Simulation summary

monoclinic Ti2GeO6 in C2/m, No. 12 by r2SCAN => ΔE_f -2.78 eV/atom
rhombohedral ScInSe2 in R-3m, No. 166 by r²SCAN+rVV10 => ΔE_f -1.36 eV/atom
trigonal Na2SO4 in P-3m1, No. 164 by r²SCAN+rVV10 => ΔE_f -1.98 eV/atom [lab value: Na2SO4 (Fddd): formation enthalpy -1384.5 kJ/mol (298 K)]
ε-NiIn in P6/mmm by r2SCAN => ΔE_f -0.22 eV/atom [lab value: formation enthalpy -47.3 kJ/mol, or -0.245 eV per atom (at 298 K)]